Computed values

crystal & symmetry & case & theory & remark & result & observed \\
\hline
hexagonal WO3 & P6/mmm & - & DFT-LDA & - & V/N 14.8 Å³/atom & volume 14.99 Å³/atom (diffraction) \\
SnTeO4 & Cmmm & - & HSE06@PBE & - & calculated min. direct gap 2.770 eV & - \\
LaIrGe3 & I4mm & +2% biaxial strain in the (001) plane & WC & - & calculated bandgap 0.00 eV & unstrained LaIrGe3 (I4mm): band gap 0 eV (a metal, no gap) \\
HfTiWN3 & P3m1 & - & DFT (PBE) & - & unit-cell edge length a 3.086 Å; cell parameter along the c axis 7.653 Å; calculated density 11.89 g/cc; average distance from each atom to its closest neighbor 2.176 Å & - \\
hexagonal HfMoN₂ & P6̄m2, No. 187 & - & PET-OMat-S (machine-learned potential) & - & c44 118.1 GPa; ν_VRH 0.311; longitudinal wave velocity of the polycrystalline aggregate 6.220 km s⁻¹; polycrystalline transverse sound velocity 3.260 km s⁻¹; Debye temperature from elastic constants 491.9 K & - \\
tetragonal FeNi₂ & I4/mmm, No. 139 & in the unit cell of PtNi₂ & DFT (PBEsol) & - & softest optical mode frequency at q = 0 (negative if unstable) 154.0 cm-1 & - \\
orthorhombic Sr₂MnFeO₅ & Fmmm, No. 69 & - & PBE+U & - & magnetic moment per atom 0.11 μB/atom & - \\
trigonal BaGaGeH & P3m1, No. 156 & +1.5% isotropic strain within the (112̄0) plane & DFT (PBE) & - & unit-cell edge length a 4.417 Å; cell parameter along the c axis 5.308 Å; calculated density 5.252 g/cc; strain along the (112̄0) plane normal -0.578 % & unstrained BaGaGeH (P3m1): a = 4.334, c = 5.189 Å (diffraction) \\
rhombohedral ordered In₀.₅Al₀.₅P₀.₅As₀.₅ & R3m, No. 160 & - & r2SCAN meta-GGA & doubtful: it includes the strain energy of another functional's geometry & E_form -0.48 eV/atom & - \\
tetragonal trimolybdenum phosphide (Mo₃P) & I4̄2m, No. 121 & - & DFT (PBE) & - & density of states within about 0.4 eV of the Fermi energy 0.667 states/eV per atom & - \\
trigonal InGa₂As₃ & P3m1, No. 156 & - & DFT (PBEsol) & - & V/N 24.5 Å³/atom & - \\
rhombohedral BaB₂ZrO₆ & R3̄, No. 148 & -2% isotropic strain within the (0001) plane & optB88-vdW & doubtful & directionally averaged hole effective mass (harmonic mean) 7.569 m₀ & - \\